Computed values

According to rigid-ion Morse (force field), tin(IV) oxide (SnO2) (space group P42/nmc, tetragonal) has an atomic volume of 11.8 A^3/atom. When SnO2 (P42/mnm) is measured, the volume is 11.92 Å³/atom (diffraction). At the r²SCAN level, AuPt (space group P4/mmm, tetragonal) (remark: doubtful: it includes the strain energy of another functional's geometry) shows a mixing enthalpy (reference states: Pt and Au, both in space group Fm-3m) of 78.83 meV/atom. According to r²SCAN, a (110)-oriented fluorite-type CuAl2 surface (4.1 Å film) has an E_vac − E_F of 4.54 eV. According to GGA-PBEsol, the (100) surface of Zr4AgCu (space group C2/m) (5.7 Å film) has a mean nearest-neighbour distance of 2.790 Å, a slab thickness between the outermost nuclei of 3.343 Å and a minimum nearest-neighbour distance of 2.771 Å. According to optB88-vdW, a neutral O monovacancy (14-fold site) in PtIn6Ge2O9 (space group Fm-3m, cubic) (36-atom cell) (remark: doubtful) has a total spin moment per cell of 0.109 μ_B and a maximum atom-resolved spin moment of 0.008 μ_B. At the r²SCAN level, a (001)-oriented Cu2LiF5 surface (space group Cmcm, orthorhombic) (9.7 Å film) shows a maximum atom-resolved spin moment of 0.765 μ_B. At the EAM (force field) level, the (010) surface of WMo3 (space group Cmmm) (4.5 Å film) shows a surface energy of 2.26 J m⁻². At the r2SCAN+rVV10 level, a sheet of SnSSe (space group Cm, monoclinic) (1 layer) (remark: doubtful: it includes the strain energy of another functional's geometry) shows an enthalpy of formation of -0.45 eV atom⁻¹.